Computed values

PBEsol predicts that SrMgAsCl (space group R3m) (remark: doubtful: the cell is unstable against strain in DFT) has an elastic constant C11 of 66.43 GPa, an elastic constant C12 of 19.52 GPa, an elastic constant C13 of 8.19 GPa, an elastic constant C33 of 24.64 GPa and an elastic constant C44 of -3.83 GPa. PET-OMAD-S (machine-learned potential) predicts that Ag₂CuAsTe₄ (space group I4̄) (+1% biaxial strain parallel to (110)) has an energy relative to the unstrained cell of 1.230 meV/atom and a mean in-plane stress, positive in tension of 0.662 GPa. BLYP predicts that Rb2MgSiTe4 (space group I-42m) (remark: without LO-TO splitting) has a top optical phonon of 324 cm-1. r2SCAN predicts that Zr2S (space group P-3m1) has a bulk modulus of 127 GPa. rev-vdW-DF2 gives CaMgVI₆ (space group P312) a volume of 35 Å³/atom. PBEsol predicts that SiGe (space group Pmma) (pressurized to 1 GPa) has a volume of 21 Å³/atom. r2SCAN gives TiPt₂ (space group Immm) (remark: without LO-TO splitting) a top optical phonon of 220 cm-1. PET-OMAD-S (machine-learned potential) predicts that TiTaMo₂ (space group Fm3̄m) has an energy of formation of -0.1 eV/atom. v2-sregTM gives rock-salt SrO (uniaxially strained by -2.4% along [111], zero transverse strain) a computed band gap of 3.2 eV. Experimentally, unstrained SrO (Fm-3m) has a band gap of 5.8 eV. PET-OMAD-S (machine-learned potential) gives In₅N₂PAs₂ (space group R3m) (+1.6% biaxial strain parallel to (0001)) (remark: without LO-TO splitting) a top optical phonon of 513 cm-1. vdW-DF-cx gives ZrNi5 (space group Cmmm) a density of states within about 0.2 eV of the Fermi level of 0.993 states/eV per atom. LAK predicts that Sc2Ru3Ni (space group R-3m) (remark: doubtful: it includes the strain energy of another functional's geometry) has an energy of formation of -0.4 eV/atom. PBEsol gives Cu₃Zn (space group P4/mmm) an energy of formation of 0.0 eV/atom. Experimentally, Cu3Zn (phase not stated) has a formation enthalpy of -30.1 kJ/mol (298 K). HSE06 gives In3AlSbN3 (space group Pmm2) (remark: without LO-TO splitting) a top optical phonon of 567 cm-1. PBEsol predicts that MgPb₂Se₃ (space group P3̄m1) (+1.2% biaxial strain parallel to (0001)) has a volume of 26 Å³/atom. PET-OMAD-S (machine-learned potential) predicts that Ta₂CrIr (space group P4/mmm) (-2.4% biaxial strain parallel to (001)) has an energy relative to the unstrained cell of 13.19 meV/atom and a mean in-plane stress, positive in tension of -4.646 GPa. PET-OMat-S (machine-learned potential) gives YHf₂N₃ (space group P3̄m1) an energy of formation of -1.8 eV/atom. r2SCAN gives Cd₅ZnSe₆ (space group P3m1) a volume of 28 Å³/atom. PBEsol predicts that RbLiTeF6 (space group P312) (remark: doubtful) has a hole mass (harmonic mean over directions) of 6.945 m_e. SCAN+rVV10 gives Na2Zn2GeSn (space group P-6m2) a computed band gap of 0.0 eV. PBEsol gives LaYInAl (space group F4̄3m) (at the lattice parameters of LaYInZn) a density of states within about 0.2 eV of the Fermi level of 0.460 states/eV per atom and a mean Fermi velocity of 4.581 10⁵ m/s. optB86b-vdW gives SnS (space group Pnma) (-1.2% uniaxial deformation along [001]) a volume of 24 Å³/atom. Experiment gives unstrained SnS (Pnma) a volume of 24.19 Å³/atom (diffraction). optB88-vdW predicts that BaSr2SiO5 (space group Fmmm) (remark: doubtful) has a hole mass (harmonic mean over directions) of 1.110 m_e. PET-OMAD-S (machine-learned potential) gives MoIr (space group P4/mmm) an elastic constant C44 of 202.8 GPa, a Poisson's ratio (Hill average) of 0.266, a longitudinal speed of sound in a polycrystal of 5.668 km/s, a transverse speed of sound in a polycrystal of 3.203 km/s and an elastic Debye temperature of 434.6 K. vdW-DF3-opt1 predicts that SrZn₂Si₂N (space group Fmmm) has a density of states within about 0.4 eV of the Fermi level of 0.205 states/eV per atom. WC gives NaAl₂BiO₆ (space group R3) a computed band gap of 0.8 eV. r2SCAN predicts that rhombohedral Ni₃C (-1% biaxial strain parallel to (101̄0)) has a volume of 10 Å³/atom. SevenNet-0 (machine-learned potential) predicts that SrNiSi₂ (space group R3m) has an elastic constant C44 of 20.80 GPa, a Poisson's ratio (Hill average) of 0.379, a longitudinal speed of sound in a polycrystal of 4.654 km/s, a transverse speed of sound in a polycrystal of 2.053 km/s and an elastic Debye temperature of 257.0 K. r2SCAN gives BeZnS₂ (space group I4̄2d) a computed smallest direct gap of 3.579 eV. r2SCAN predicts that InGa₂AlO₆ (space group R3̄) ((0001) biaxial strain, ε_∥ = +1.5%, ε_⊥ = 0) has a static permittivity of 14. PBEsol gives HfTiO4 (space group I41md) (remark: doubtful: two programs disagree under PBEsol) a static permittivity of 226. As measured, HfTiO4 (alloy, Pbcn) has a static permittivity of 33 (293 K, dielectric measurement at 1 kHz). HSE06 gives In₅Al₃As₈ (space group Cm) a computed smallest direct gap of 1.120 eV.